Sc4PBi3 in Cmmm, orthorhombic | GGA-PBEsol | volume: 24.0 Å³/atom
RbCdBiBr2Cl4 in C2, monoclinic | HSE | volume: 35.9 Å³/atom
Sr2ScCuO6 in Fm-3m | MS-PBEl | volume: 12.4 Å³/atom
CuSiF6 in P-1, triclinic | HSE | volume: 11.6 Å³/atom
Li2TaO3 in C2/m, monoclinic | r²SCAN | volume: 9.5 Å³/atom
Cs2NiCl5 in I4mm, tetragonal | GGA-PBEsol | volume: 31.5 Å³/atom
Ga2Al2PSb3 in Pmm2 | WC | volume: 26.5 Å³/atom
Cs2SnZn2Te4 in C2/m, monoclinic | PET-MAD-S 1.6 (machine-learned potential) | volume: 36.2 Å³/atom
TiO2 in P6_222, hexagonal | GGA-PBEsol | volume: 19.7 Å³/atom; vs lab value: TiO2 (P42/mnm): volume = 10.41 Å³/atom (diffraction)
ordered ScTe0.75Se0.25 in Pm-3m, cubic | GGA-PBEsol | volume: 23.3 Å³/atom
K2CdSbH in P2_1/m, monoclinic | LDA | volume: 26.3 Å³/atom
CoAg3Cu2 in P3m1 | GGA-PBEsol | volume: 14.0 Å³/atom
SrRu2O6 in P6_3/mcm, hexagonal | MACE-MPA-0 (machine-learned potential) | volume: 14.7 Å³/atom
Ba2MgF6 in I4/mmm, tetragonal | r²SCAN | volume: 14.7 Å³/atom
IrRuRh3Pt2 in Cm, monoclinic | BEEF-vdW | volume: 14.7 Å³/atom
W2TiSiC4 in P3m1, trigonal | r²SCAN | volume: 12.2 Å³/atom
W2TiHf2N5 in Imm2 | GGA-PBEsol | volume: 10.4 Å³/atom
CaO3 in Aea2 | HSE | volume: 12.3 Å³/atom
CoNi2Cu in I4/mmm | EAM (force field) | volume: 11.2 Å³/atom
Sn3Si2C in Cm, monoclinic | r²SCAN | volume: 21.5 Å³/atom
Au5Sn in R32 | vdW-DF3-opt2 | volume: 18.4 Å³/atom; vs lab value: volume = 17.88 Å³/atom (diffraction)
ordered Hf5Mo0.5W0.5Cu2 in Cmmm, orthorhombic | GGA-PBEsol (remark: doubtful: the cells may differ in a second way, such as a distortion that only some of them made, so their differences needn't come from the stated change) | volume: 17.9 Å³/atom
La3AuS6 in P-1, triclinic | GGA-PBEsol | volume: 24.8 Å³/atom
Pt3Cu4Sn in P-1, triclinic | GGA-PBEsol | volume: 13.9 Å³/atom
TaCrMo4C4 in P2/m, monoclinic | GGA-PBEsol | volume: 11.2 Å³/atom
Hf2WAl3 in R-3m, rhombohedral | HISS | volume: 17.4 Å³/atom
ordered BaSn0.75Si0.25Ge in P1, triclinic | r²SCAN | volume: 30.7 Å³/atom
Pb2Sn8SeSTe8 in Cmmm | GGA-PBEsol | volume: 30.2 Å³/atom
Ca3SnO in P4/mmm, tetragonal | GGA-PBEsol | volume: 21.8 Å³/atom; vs lab value: Ca3SnO (Pm-3m): volume = 22.59 Å³/atom (diffraction)
CdSiN2 in I-42d, tetragonal | GGA-PBEsol | volume: 11.7 Å³/atom
RbKAgAs in P2_1/m, monoclinic | PET-OMAD-S+D3(BJ) (machine-learned potential) | volume: 28.0 Å³/atom
Rh5NiAl6 in Immm, orthorhombic | HISS | volume: 12.8 Å³/atom